Simulation summary

Within r²SCAN+D4, ThGeTe4 (P4mm) is found to have an average volume per atom of 30.6 Å³/atom.

Experiment gives Cs2TiCl6 (Fm-3m) an optical gap of 2.54 eV (film, optical absorption onset). Within HSE06, vacancy-ordered double perovskite cesium titanium(IV) chloride is found to have a theoretical band gap Eg of 3.57 eV.